{"formula": "Ni2Fe3", "sg": "P-3m1", "xc": "PET-OMat-S (machine-learned potential)", "lowest Γ-point phonon frequency excluding acoustic modes (imaginary reported as negative) [cm-1]": 100.5}
{"formula": "Mg2Cd5Te7", "sg": "R3m", "case": "uniaxial strain ∥ [0001]: -1.6%", "xc": "HSE06", "calculated smallest direct gap [eV]": 1.847}
{"formula": "SnCa2Te3", "sg": "P-3m1", "xc": "MVS", "calculated band gap Eg [eV]": 1.6}
{"formula": "HfCe2O6", "sg": "P-3m1", "case": "uniaxial strain ∥ [0001]: -3%", "xc": "LAK", "remark": "doubtful", "CBM effective mass [mₑ]": 4.52}
{"formula": "MoCo2Ni", "sg": "P4/mmm", "xc": "HSE06", "remark": "doubtful: the average over energy may be far from the value at the Fermi level itself, and can even change the other way", "density of states within about 0.2 eV of the Fermi energy [states/eV per atom]": 0.346}
{"formula": "TcKCl6", "sg": "R-3m", "case": "shear strain of +3.38% between the [1-100] and [11-20] directions", "xc": "r2SCAN", "average nearest-neighbour interatomic distance [Å]": 2.437, "smallest first-neighbour distance of chlorine [Å]": 2.304, "first-shell Cl bond distance (max.) [Å]": 2.305}
{"formula": "Bi2Ti6P", "sg": "P-62m", "xc": "PBEsol", "R at 589 nm [%]": 49.23, "refractive index n (λ = 589 nm)": 2.968, "k at 589 nm": 2.764, "refractive index n (λ = 193 nm)": 1.430, "k at 193 nm": 2.524}
{"formula": "Cu2CdGeSe4", "sg": "P1", "xc": "PBEsol", "cell volume per atom [Å³/atom]": 23}
{"formula": "hcp Pt", "xc": "MACE-MPA-0 (machine-learned potential)", "cell volume per atom [Å³/atom]": 16, "lab value": "Pt (Fm-3m): volume = 15.09 Å³/atom (diffraction)"}
{"formula": "TiHf3Ca4O11", "sg": "Pm", "xc": "PBEsol", "calculated band gap Eg [eV]": 0.0}
{"formula": "ordered TiTaSe3.5Te0.5", "sg": "Pm", "case": "-2% equibiaxial strain in (001)", "xc": "rMS-RPBEl", "density of states within about 0.4 eV of the Fermi energy [states/eV per atom]": 0.422}
{"formula": "BiTiBaNaO6", "sg": "F-43m", "case": "ε_biax = +1% in the (001) plane, all other strains zero", "xc": "HSE06", "strain energy per atom [meV atom⁻¹]": 2.751, "half-trace of the in-plane stress tensor (compression negative) [GPa]": 3.796}
{"formula": "Pb2Sn2GeSTe4", "sg": "Imm2", "case": "+1% equibiaxial strain in (001)", "xc": "r2SCAN", "cell volume per atom [Å³/atom]": 32}
{"formula": "CuBSSe", "sg": "Cc", "xc": "PBEsol", "cell volume per atom [Å³/atom]": 15}
{"formula": "Ag3Na3As2", "sg": "R-3m", "xc": "HSE06", "calculated smallest direct gap [eV]": 1.140, "median optical transition energy E_med [eV]": 3.158}
{"formula": "Ir4MnMo3", "sg": "Cmmm", "xc": "PET-OMat-S (machine-learned potential)", "remark": "without LO-TO splitting", "maximum zone-center phonon frequency (no LO-TO splitting) [cm-1]": 212}
{"formula": "Pb2SBr2", "sg": "R-3m", "xc": "rev-vdW-DF2", "cell volume per atom [Å³/atom]": 31}
{"formula": "MoAsP", "sg": "Pca21", "xc": "HSE06", "cell volume per atom [Å³/atom]": 16}
{"formula": "CrFCl2", "sg": "Immm", "xc": "SCAN", "remark": "doubtful: it includes the strain energy of another functional's geometry", "formation enthalpy [eV per atom]": -2.1}
{"formula": "AlSrGeH", "sg": "P3m1", "case": "-1% equibiaxial strain in (10-10)", "xc": "PBEsol", "cell volume per atom [Å³/atom]": 18}
{"formula": "ordered LaPd2Ga0.5Al1.5", "sg": "P-4m2", "xc": "HSE06", "cell volume per atom [Å³/atom]": 20}
{"formula": "C4F12O5Sb2", "sg": "C2/c", "case": "at a pressure of 3 GPa", "xc": "r²SCAN+D3(BJ)", "first-shell C bond distance (max.) [Å]": 1.340, "change in cell volume [%]": -14.91}
{"formula": "V2WCr2", "sg": "R-3m", "xc": "HSE06", "formation enthalpy [eV per atom]": 0.4}
{"formula": "K2Ga2As3", "sg": "P21/c", "xc": "AM05", "hole conductivity effective mass (directional harmonic mean) [mₑ]": 0.379}